ordered Cs$_{0.5}$Na$_{0.5}$I (No. 129) was studied in HSE06, where its calculated lowest direct bandgap equals 4.517 eV.

Within revTPSS, ordered Si$_{0.5}$Ge$_{0.5}$ (No. 186) is found to have a calculated lowest direct bandgap of 0.700 eV.

Within HSEsol, CsRbAu2Br2F4 (Cm) is found to have a calculated lowest direct bandgap of 2.289 eV.

Within MS-PBEl, Al$_{3}$AsSb$_{2}$ (No. 156) (at 1 GPa) is found to have a calculated lowest direct bandgap of 0.885 eV.

thortveitite-type scandium pyrogermanate (under biaxial strain of +1.5% in the (100) plane) was studied in mTASK, where its calculated lowest direct bandgap equals 6.150 eV.

Within CAM-B3LYP+SOC, indium sulfide (No. 12) (+3% biaxial strain parallel to (001), zero out-of-plane strain) is found to have a calculated lowest direct bandgap of 4.421 eV. In experiments on unstrained In2S3 (β, I41/amd), the smallest direct gap is 2.0 eV (300 K, optical).

Within HSE06, scandium niobate (No. 36) (under biaxial strain of +0.8% in the (001) plane) is found to have a calculated lowest direct bandgap of 4.478 eV, a ΔE vs. the undeformed cell of 1.455 meV atom⁻¹ and an average in-plane stress (σ$_{xx}$ + σ$_{yy}$)/2 (tensile > 0) of 2.295 GPa. Experimentally, unstrained ScNbO4 (monoclinic wolframite-type, P2/c) has a band gap of 4.8 eV (powder, UV-vis diffuse reflectance).

Ba$_{2}$Lu$_{2}$O$_{5}$ (No. 123) was studied in HSE06, where its calculated lowest direct bandgap equals 3.432 eV.